| Formula | Space group | Case | Functional | Remark | Result | experimental value |
|---|---|---|---|---|---|---|
| enargite-type Cu$_3$SbS$_4$ | - | Sb self-interstitial (Sb$_{\mathrm{i}}$), in the growth environment that most promotes this defect | r²SCAN with HSE06 band edges | further charges may be stable | midgap formation energy 2.41 eV | - |
| Cu$_2$MgSiSe$_3$S | Cm | Mg-site Co (Co$_{\mathrm{Mg}}$) | r²SCAN with HSE06 band edges | - | number of unpaired spins in charge state 0 3; number of unpaired spins in charge state -1 2 | - |
| SrGaAlTe$_4$ | P4/nbm | (110) facet, terminated by half a plane of Sr over Te | r²SCAN+rVV10 | - | outward relaxation of surface Sr atoms relative to the slab center -0.68 Å | - |
| NaRhZrO4 | Imma | Na vacancy | DD-RSH-CAM | further charges may be stable | (0/-) defect level above the top of the valence band 0.99 eV; (0/-) defect level below the bottom of the conduction band 3.74 eV | - |
| Magnéli phase trivanadium pentoxide | P2/c | - | r²SCAN+U | - | atomic volume 10 Å³ per atom | volume 10.24 Å³/atom (diffraction) |
| ordered CuIn$_{0.5}$Ga$_{0.5}$Se$_2$ | I$\bar{4}$ | (110) facet, terminated by CuInSe$_2$ over Se, from the bulk band edges | HSE06 | - | electron affinity (EA) 4.5 eV | - |
| AlTi4N3 | P63/mmc | neutral N vacancy, site 2a at 0 0 0, N-rich | r²SCAN | - | defect formation energy 3.5 eV | - |
| ZnGeAsP | Cc | Ge on Zn's site | r²SCAN with HSE06 band edges | further charges may be stable | (2+/+) defect level above the top of the valence band 0.92 eV; (2+/+) defect level below the bottom of the conduction band 0.68 eV; (+/0) defect level above the top of the valence band 1.19 eV; (+/0) defect level below the bottom of the conduction band 0.42 eV | - |
| ordered SiSe$_{0.5}$S$_{1.5}$ | Cm | S-site N (N$_{\mathrm{S}}$), 2a site at (0.62, 0, 0.32) | r²SCAN+rVV10 with HSE06 band edges | further charges may be stable | 300 K emission peak width (FWHM) for capture of a CBM electron by the 0 charge state 0.53 eV | - |
| tetragonal lanthanum oxyfluoride | - | La-site Co (Co$_{\mathrm{La}}$) | r²SCAN with HSE06 band edges | - | number of unpaired spins in charge state +1 3; number of unpaired spins in charge state 0 2; number of unpaired spins in charge state -1 1; number of unpaired spins in charge state -2 2; number of unpaired spins in charge state -3 1; number of unpaired spins in charge state -4 2 | - |
| UOI | C2/m | - | r²SCAN+rVV10 | - | single-layer electron affinity 3.43 eV; monolayer thickness t (top to bottom atomic plane) 7.31 Å; layer strain upon isolation from the bulk 0.0 %; interlayer d-spacing of the bulk 10.21 Å; minimum interatomic separation between neighbouring layers 4.11 Å | - |
| Sr$_3$B$_2$S$_6$ | C2/c | (110) facet, terminated by Sr over S | r²SCAN | - | outward relaxation of surface Sr atoms relative to the slab center -0.34 Å | - |
| MgSnP2 | I-42d | O on P's site | r²SCAN with HSE06 band edges | - | (+/0) defect level above the top of the valence band 0.71 eV; (+/0) defect level below the bottom of the conduction band 1.39 eV; (0/-) defect level above the top of the valence band 1.22 eV; (0/-) defect level below the bottom of the conduction band 0.87 eV | - |
| NASICON-type MnTi$_4$(PO$_4$)$_6$ | - | (0001) facet, terminated by Ti over 3 O, from the bulk band edges | r²SCAN+U | - | electron affinity (EA) 4.9 eV | - |
| TbNiGa | Pnma | (100) facet, terminated by Tb over Ga | r²SCAN | - | surface energy 1.5 J/m2 | - |
| CuMnCrO4 | Imma | (001) surface, ending in Mn2O4 over Cu, from the bulk band edges | r²SCAN | - | electron affinity (EA) 5.1 eV | - |
| Rb$_3$Cu$_2$Cl$_7$ | Ccce | (110) facet, terminated by Cl (out of RbCl$_2$) over RbCl (out of RbCl$_2$) and Cl, from the bulk band edges | r²SCAN+rVV10 | - | IP 6.3 eV | - |
| Li$_2$Mg$_2$(SO$_4$)$_3$ | Pbcn | O-site Cl (Cl$_{\mathrm{O}}$), crystallographic site 8d, x/a = 0.06, y/b = 0.45, z/c = 0.64 | r²SCAN with HSE06 band edges | - | (0/-) defect level above the top of the valence band 3.95 eV; (0/-) defect level below the bottom of the conduction band 3.82 eV | - |
| Sr$_2$GaTaO$_6$ (strontium gallium tantalate) | I4/m | Ga-site Mg (Mg$_{\mathrm{Ga}}$) | r²SCAN with HSE06 band edges | - | zero-phonon line (ZPL) for electron capture at q = 0 5.10 eV; Franck–Condon relaxation energy on electron trapping by the 0 charge state 1.20 eV; average phonon energy ⟨ħω⟩ for electron trapping at a defect of charge 0 52 meV; lower-bound Huang-Rhys factor for capture of an electron by the defect with charge 0 23.1; classical energy barrier to non-radiative electron capture by the defect in charge state 0 3.18 eV; PL band maximum ħω_max for radiative capture of a CBM electron in charge state 0 3.91 eV | - |
| Pb$_2$(SO$_4$)F$_2$ (lead fluoride sulfate) | C2/c | (31$\bar{1}$) facet, terminated by PbO$_3$F over S | r²SCAN | - | outward relaxation of surface F atoms relative to the slab center -0.17 Å; outward relaxation of surface Pb atoms relative to the slab center -0.10 Å | - |
| theta-Al2O3 | C2/m | N on O's site next to N on O's site | HSE06 | - | total magnetic moment in charge state +3 1 Bohr magnetons; total magnetic moment in charge state +2 0 Bohr magnetons; total magnetic moment in charge state 0 0 Bohr magnetons; total magnetic moment in charge state -2 0 Bohr magnetons | - |
| SrTiN2 | P4/nmm | interstitial N | HSE06 | - | (+/0) defect level above the top of the valence band 0.80 eV; (+/0) defect level below the bottom of the conduction band 1.16 eV | - |
| bixbyite In2O3 | Ia-3 | C on O's site next to F on O's site | r²SCAN | C_O–F_O(+7) may not be converged; C_O(+6) may not be converged | E$_{bind}$ (C$_{\mathrm{O}}^{6+}$ + F$_{\mathrm{O}}^{+}$ -> (C$_{\mathrm{O}}$–F$_{\mathrm{O}}$)$^{7+}$, positive if bound) -1.69 eV | - |
| (NH$_4$)$_2$VOF$_4$ | Pna2$_1$ | (010) facet, terminated by H over H (out of NH$_2$), NH (out of NH$_2$) and F, from the bulk band edges | r²SCAN+U+rVV10 | - | electron affinity (EA) 2.1 eV | - |
| AgCuIn$_2$S$_4$ | I$\bar{4}$2m | (102) facet, terminated by S over AgCuIn$_2$S$_2$ | r²SCAN | - | scalar surface stress ½ Tr f (positive if tensile) 0.2 N/m | - |
| monoclinic zirconium dioxide | P2$_1$/c | Hf–H complex (Hf$_{\mathrm{Zr}}$–H$_{\mathrm{i}}$) | HSE06 | shallow levels aren't counted | highest thermodynamically stable charge state 1 e; lowest stable charge state -1 e | - |
| CdSiAsP | I212121 | P on As's site, in the growth that favours it most | r²SCAN with HSE06 band edges | - | formation energy E$_f$ of the defect with charge +2 for a Fermi level at the top of the valence band 0.61 eV; formation energy E$_f$ of the defect with charge 0 for a Fermi level at the top of the valence band -0.04 eV | - |
| CoSF | P2/m | (001) facet, terminated by half a plane of F over half a plane of Co, half a plane of F and S | r²SCAN | - | atom-projected moment m of the Co atoms closest to the surface 2.51 Bohr magnetons | - |
| Ba$_2$CaPd$_3$O$_6$ | Fmmm | (001) facet, terminated by half a plane of Ba over 2 O, from the bulk band edges | HSE06 | - | IP 2.9 eV | - |
| RbBSe$_3$ | P2$_1$/c | vacant B site (Va$_{\mathrm{B}}$) | HSE06 | further charges may be stable | (+/0) defect level above the top of the valence band 0.68 eV; (+/0) defect level below the bottom of the conduction band 1.82 eV; (0/-) defect level above the top of the valence band 0.76 eV; (0/-) defect level below the bottom of the conduction band 1.74 eV; (-/2-) defect level above the top of the valence band 2.00 eV; (-/2-) defect level below the bottom of the conduction band 0.50 eV | - |
| Fe$_3$Co | Immm | (101) facet, terminated by half a plane of Fe over Fe and Co | r²SCAN | - | outward relaxation of surface Fe atoms relative to the slab center -0.13 Å | - |
| Gd0.667Y2.333GaO6 | Cmc21 | random alloy | r²SCAN | - | mean magnitude of m$_s$(Gd) inside atomic spheres 6.84 Bohr magnetons | - |